Sr2HfNbO6 (P4/mmm) was studied in DFT (PBEsol), where its DOS within ~0.2 eV of E$_F$ equals 0.238 states/eV per atom.

Within DFT (PBE), Co4HfZrSi4 (C2/m) (+1% biaxial strain in the (100) plane) is found to have a DOS within ~0.2 eV of E$_F$ of 0.587 states/eV per atom, an E$_{strain}$ of 2.776 meV/atom and an average of the two in-plane principal stresses (tension taken as positive) of 3.093 GPa.

Within DFT (PBEsol), Hf2WTi2C5 (R3m) is found to have a DOS within ~0.2 eV of E$_F$ of 0.231 states/eV per atom.

bcc Ba was studied in DFT (PBE), where its DOS within ~0.2 eV of E$_F$ equals 1.281 states/eV per atom, its modulus of rigidity (Hill average) equals 5.77 GPa, its E$_{VRH}$ equals 14.22 GPa, its elastic stiffness c11 equals 11.97 GPa, its elastic stiffness c12 equals 7.29 GPa and its elastic stiffness c44 equals 10.39 GPa. Experiment gives it a shear modulus of 4.86 GPa (bcc, 298 K, annealed), a Young's modulus of 12.8 GPa (bcc), a C11 of 12.6 GPa (single crystal), a C12 of 8 GPa (single crystal) and a C44 of 9.5 GPa (300 K, inelastic neutron scattering).

Mg4ReN4 (P-43m) was studied in DFT (PBE), where its DOS within ~0.2 eV of E$_F$ equals 0.438 states/eV per atom, its spin polarisation near the Fermi level equals 33.88 % and its largest single-site spin moment (m$_{max}$) equals 1.538 Bohr magnetons.

Within r2SCAN meta-GGA, Co$_6$ZnGeC$_2$ (P4/mmm) is found to have a DOS within ~0.2 eV of E$_F$ of 0.599 states/eV per atom.

FeBi2SnO6 (Cm) was studied in DFT-LDA (remark: not the ground state), where its DOS within ~0.2 eV of E$_F$ equals 0.353 states/eV per atom, its spin polarisation near the Fermi level equals -83.14 % and its largest single-site spin moment (m$_{max}$) equals 3.802 Bohr magnetons.

Within DFT (PBEsol), an isolated sheet of MgGeSe$_3$ (using the CdGeSe$_3$ cell parameters) is found to have a DOS within ~0.2 eV of E$_F$ of 0.430 states/eV per atom.

Within DFT (PBEsol), rock-salt ErSb (Fm-3m) is found to have a DOS within ~0.2 eV of E$_F$ of 3.950 states/eV per atom, a mean Fermi speed of 0.763 10⁵ m/s, a spin polarisation near the Fermi level of -89.05 % and a largest single-site spin moment (m$_{max}$) of 2.567 Bohr magnetons. Measurements on it find an ordered moment of 7 μB (powder, for Er, neutron diffraction).

Within PW91, TaNbCN (P3m1) is found to have a DOS within ~0.2 eV of E$_F$ of 0.512 states/eV per atom and a mean Fermi speed of 3.761 10⁵ m/s.

Hf$_2$CS MAX phase was studied in DFT (PBEsol), where its DOS within ~0.2 eV of E$_F$ equals 0.172 states/eV per atom.

Within DFT (PBE), PdNiAg$_2$ (Pmmm) ((010) in-plane biaxial strain of +1.6%) is found to have a DOS within ~0.2 eV of E$_F$ of 1.000 states/eV per atom, a spin polarisation near the Fermi level of -59.22 %, a largest single-site spin moment (m$_{max}$) of 0.446 Bohr magnetons, an E$_{strain}$ of 2.226 meV/atom and an average of the two in-plane principal stresses (tension taken as positive) of 1.241 GPa.

Within PBE+D3(BJ), AgGaSeTe (R3m) is found to have a DOS within ~0.2 eV of E$_F$ of 0.680 states/eV per atom and a mean Fermi speed of 4.647 10⁵ m/s.

Within PBE+D3(BJ), TiSeTe (R3m) (using the MoSeTe cell parameters) is found to have a DOS within ~0.2 eV of E$_F$ of 0.817 states/eV per atom and a mean Fermi speed of 2.722 10⁵ m/s.

An isolated sheet of MoTe$_2$ (strained +1.6% along both in-plane axes) was studied in WC, where its DOS within ~0.2 eV of E$_F$ equals 0.209 states/eV per atom, its E$_{strain}$ equals 6.688 meV/atom and its mean in-plane stress (σ$_{xx}$ + σ$_{yy}$)/2 (negative in compression) equals 1.780 N/m.

Ta$_2$NbN$_3$ (P-62m) (strained +4.5% in shear between [1-100] and [11-20]) was studied in DFT (PBEsol), where its DOS within ~0.2 eV of E$_F$ equals 0.131 states/eV per atom, its E$_{strain}$ equals 11.23 meV/atom and its τ equals 7.150 GPa.